Computed values

Ba1 Ge1 Li2 Se4 (space group I-42m, no. 121) by Boltzmann equation in r2SCAN => off-diagonal fraction κ_OD/κ_L at 300 K (BTE, r2SCAN) 4.66 %, ratio of largest to smallest principal lattice thermal conductivity at 300 K from the phonon Boltzmann equation at the r²SCAN level 1.15, r2SCAN phonon thermal conductivity κ_ph in the direction of poorest heat conduction at 300 K 2.09 W/m·K, ⟨Γ/ω⟩ (phonon BTE, r2SCAN, 300 K) 2.44 %, directionally averaged lattice thermal conductivity κ_L at 300 K from the r2SCAN phonon BTE 2.31 W/m·K
Br1 Cd2 Sb1 (space group I-42d, no. 122) by Boltzmann equation in r2SCAN => ⟨Γ/ω⟩ (phonon BTE, r2SCAN, 300 K) 15.70 %
Tm5Co2Au (space group I4/mcm), (112) surface by DFT-r2SCAN => work function Φ 2.92 eV
Au1 Nb3 Zn1 (space group P2_13, no. 198), (100)-oriented surface by DFT-r2SCAN => surface energy 2.18 J/m²
Mg3Ag (space group P63/mmc) by r2SCAN, from the Fermi surface => mean plasma energy ħω_p 7.01 eV
monoclinic Cu2SiS3 by DFT-HSE06 => calculated energy gap 2.52 eV; vs experimental value: band gap = 2.56 eV (powder)
B1 terbium monotelluride, element: Te by r2SCAN+rVV10, harmonic => lowest optical phonon frequency ω_opt(Γ) in r2SCAN (< 0 if imaginary) 154 cm⁻¹, ω_max(Γ) (r2SCAN, no LO-TO splitting) 154 cm⁻¹, lowest cell-doubling phonon frequency (r2SCAN, negative if imaginary) 13 cm⁻¹, largest-magnitude imaginary frequency in the r2SCAN phonon spectrum (shown as negative, 0 if none) 0 cm⁻¹, maximum phonon frequency (r2SCAN) 156 cm⁻¹, r²SCAN mean phonon frequency 99 cm⁻¹
yttrium orthoscandate (space group Ibca, no. 73) by a photodiode's simulation (drift-diffusion, with HSE06's gap and AMSET on r2SCAN's bands) => quantum efficiency at a wavelength of 193 nm 100 %